{"formula": "Pt5Zn", "sg": "No. 123", "xc": "HSEsol", "calculated band gap Eg [eV]": 0.00}
{"formula": "SnPtS4", "sg": "No. 164", "case": "+1.5% uniaxial strain along [1-100]", "xc": "SCAN0", "calculated band gap Eg [eV]": 2.34}
{"formula": "Sc2PBi", "sg": "No. 194", "case": "+0.5% biaxial strain in the (11-20) plane", "xc": "LDA", "remark": "doubtful: it relaxed to a cell whose proportions differ from the given one's by over 8%", "calculated band gap Eg [eV]": 0.00}
{"formula": "NaAgSe", "sg": "No. 67", "xc": "r2SCAN", "remark": "doubtful: it relaxed to a cell whose proportions differ from the given one's by over 8%", "calculated band gap Eg [eV]": 2.19}
{"formula": "CsVOBr3Cl", "sg": "No. 1", "xc": "r2SCAN+rVV10", "calculated band gap Eg [eV]": 1.10}
{"formula": "hexagonal diamond silicon", "case": "+2% biaxial strain in the (11-20) plane", "xc": "CAM-B3LYP", "calculated band gap Eg [eV]": 3.64, "experiment": "unstrained Si (4-layer polytype, P63/mmc): band gap 1.2 eV (optical transmission)"}
{"formula": "Mg3CdO4", "sg": "No. 47", "case": "+0.75% uniaxial strain along [100]", "xc": "vdW-DF3-opt1", "calculated band gap Eg [eV]": 1.79}
{"formula": "Au2Ag", "sg": "I4/mmm", "case": "on the lattice of Au2In", "xc": "vdW-DF3-opt2", "calculated band gap Eg [eV]": 0.00}
{"formula": "Na2HgSiSe4", "sg": "No. 121", "xc": "HISS", "calculated band gap Eg [eV]": 2.74}
{"formula": "NaPt2Te3", "sg": "No. 166", "xc": "GW (G₀W₀@HSE06)", "calculated band gap Eg [eV]": 1.04}
{"formula": "Ti2PtNiGe2", "sg": "No. 115", "xc": "PBEsol", "calculated band gap Eg [eV]": 0.35}
{"formula": "chalcopyrite copper indium telluride", "xc": "HSE06", "calculated band gap Eg [eV]": 1.03, "experiment": "band gap 0.96 eV (chalcopyrite, 300 K)"}
{"formula": "YAgSSe", "sg": "No. 35", "case": "+1.5% uniaxial strain along [010]", "xc": "HSE06", "calculated band gap Eg [eV]": 1.84}
{"formula": "CsRb2Au3P2", "sg": "R-3m", "xc": "MS0", "calculated band gap Eg [eV]": 1.46}
{"formula": "MgCd3STe3", "sg": "No. 6", "xc": "DD-RSH-CAM", "calculated band gap Eg [eV]": 1.65}
{"formula": "TiMoIr3Co3", "sg": "No. 115", "xc": "r2SCAN", "calculated band gap Eg [eV]": 0.00}
{"formula": "CdHgBe4S6", "sg": "No. 156", "xc": "r2SCANh", "calculated band gap Eg [eV]": 1.48}
{"formula": "K2CdGeS4", "sg": "No. 82", "xc": "HSE06", "calculated band gap Eg [eV]": 3.37}
{"formula": "In3Ga2P4As", "sg": "No. 44", "xc": "r2SCAN-L", "calculated band gap Eg [eV]": 0.76}
{"formula": "gallium nitride", "sg": "No. 160", "case": "+0.8% biaxial strain in the (0001) plane", "xc": "PBEsol", "calculated band gap Eg [eV]": 1.66, "experiment": "unstrained GaN (2H, P63mc): band gap 3.44 eV (direct)"}
{"formula": "GeSnO3", "sg": "No. 148", "case": "on the lattice of CdSnO3", "xc": "r2SCAN0", "calculated band gap Eg [eV]": 2.76}
{"formula": "Nb2W2CN3", "sg": "No. 25", "xc": "HSE03", "calculated band gap Eg [eV]": 0.00}
{"formula": "Pr2Fe3CuB4", "sg": "No. 21", "xc": "r2SCAN+SOC", "calculated band gap Eg [eV]": 0.00}
{"formula": "Al3PAsSb", "sg": "No. 21", "case": "on the lattice of Ga3PAsSb", "xc": "CAM-B3LYP", "calculated band gap Eg [eV]": 4.14}
{"formula": "TaTiGeSi3", "sg": "C2", "xc": "LDA", "calculated band gap Eg [eV]": 0.00}
{"formula": "Ba3Sc2ZrO9", "sg": "No. 164", "case": "+4.5% biaxial strain in the (11-20) plane", "xc": "LDA", "calculated band gap Eg [eV]": 0.00}
{"formula": "Ag4S3O3", "sg": "No. 1", "xc": "r2SCANh", "remark": "doubtful", "calculated band gap Eg [eV]": 0.82}
{"formula": "In7NSb6", "sg": "No. 160", "xc": "HSE06", "calculated band gap Eg [eV]": 0.00}
{"formula": "Nb5Fe", "sg": "No. 123", "case": "+1.6% biaxial strain in the (001) plane", "xc": "HISS", "calculated band gap Eg [eV]": 0.00}
{"formula": "InGa2N2Sb", "sg": "No. 1", "xc": "TPSS", "calculated band gap Eg [eV]": 0.00}
{"formula": "RaCaBr4", "sg": "No. 12", "xc": "HSE06", "calculated band gap Eg [eV]": 4.97}
{"formula": "K2CdThTe2S2", "sg": "No. 10", "xc": "RS-DDH", "calculated band gap Eg [eV]": 2.08}